tetragonal Pd₄CoNiIn₆ (space group I4/mmm, no. 139) by SevenNet-0 (machine-learned potential) → bulk modulus B 124 GPa
tetragonal Co₂Pd₂Cu (space group I4mm, no. 107) by EAM (force field) → bulk modulus B 164 GPa
inverse Heusler Mn2CoSi (space group F-43m) by DFT-PBEsol → bulk modulus B 246 GPa
orthorhombic VFeCoAg (space group Pmmm, no. 47) by DFT-PBEsol (remark: doubtful) → bulk modulus B 181 GPa
Li7Sn (space group P-1), on the lattice of Li7Al by DFT (r2SCAN) → bulk modulus B 22 GPa
tetragonal Ti₁₀Mn₈FeCu (space group I4/mmm, no. 139) by MACE-MPA-0 (machine-learned potential) → bulk modulus B 161 GPa
monoclinic Li₃UO₄ (space group P2/c, no. 13) by SevenNet-l3i5 (machine-learned potential) → bulk modulus B 70 GPa
tetragonal Al₂Te₃ (space group I4₁md, no. 109) by MACE-MPA-0 (machine-learned potential) → bulk modulus B 18 GPa
orthorhombic In₄NP₂As (space group Pmm2, no. 25) by PET-MAD-S 1.6 (machine-learned potential) → bulk modulus B 73 GPa
Ti3VC3 (space group Cmcm) by DFT-PBEsol → bulk modulus B 221 GPa
cubic MnCoPtAl (space group F4̄3m, no. 216) by SevenNet-l3i5 (machine-learned potential) → bulk modulus B 173 GPa
cubic ordered Ga₀.₅Al₀.₅Ni (space group Fm3̄m, no. 225) by DFT (LDA) → bulk modulus B 180 GPa
Ca2SnO4 (space group I4/mmm), at 16 GPa by DFT-PBEsol (remark: doubtful: two programs disagree under PBEsol) → bulk modulus B 198 GPa; vs measured: Ca2SnO4 (orthorhombic Pb2PtO4-type, Pbam): bulk modulus = 125 GPa (300 K, high-pressure synchrotron powder XRD)
tetragonal Fe₅Sn (space group P4/mmm, no. 123) by hybrid DFT (HSE06) → bulk modulus B 105 GPa
delafossite CuScO2 (space group R-3m) by DFT (r2SCAN) → bulk modulus B 150 GPa
RbKZrCl6 (space group I-4) by DFT-PBEsol → bulk modulus B 11 GPa
rhombohedral BeMg₃S₂Te₂ (space group R3m, no. 160) by DFT (r2SCAN) → bulk modulus B 51 GPa
rhombohedral Co₂AgSb₄ (space group R3̄m, no. 166) by DFT-PBEsol → bulk modulus B 105 GPa
tetragonal Cu₂ZnTiS₄ (space group I4̄, no. 82) by hybrid DFT (HSE06) → bulk modulus B 75 GPa
monoclinic As₂SeSBr₂ (space group Pm, no. 6) by PET-OMat-S+D3(BJ) (machine-learned potential) → bulk modulus B 21 GPa
tetragonal ordered In₀.₅Al₀.₅Ni (space group P4/mmm, no. 123) by DFT-PBEsol → bulk modulus B 152 GPa
cubic TaRuFeIn (space group F4̄3m, no. 216) by AM05 → bulk modulus B 233 GPa
infinite-layer YNiO2 (space group P4/mmm) by DFT (r2SCAN) (remark: doubtful) → bulk modulus B 174 GPa
cubic BeZrIrAl (space group F4̄3m, no. 216) by DFT (r2SCAN) → bulk modulus B 176 GPa
monoclinic ordered BaSi₀.₂₅Ge₀.₇₅ (space group Cm, no. 8) by SevenNet-l3i5 (machine-learned potential) → bulk modulus B 23 GPa
MgZn3Po4 (space group P-43m) by DFT-PBEsol → bulk modulus B 39 GPa
tetragonal SrCuIn₃ (space group I4mm, no. 107) by hybrid DFT (HSE06) → bulk modulus B 48 GPa
SnTe2 (space group I4/mcm) by DFT-PBEsol → bulk modulus B 45 GPa
triclinic Cu₂CdGeS₄ (space group P1, no. 1) by PET-MAD-S 1.6 (machine-learned potential) → bulk modulus B 70 GPa
Fe2CoPtNi2 (space group P4mm) by DFT (LDA) → bulk modulus B 247 GPa
Cd3AsCl3 (space group Pm) by hybrid DFT (HSE06) → bulk modulus B 19 GPa
hexagonal CoNiPt₂ (space group P6̄m2, no. 187) by EAM (force field) → bulk modulus B 230 GPa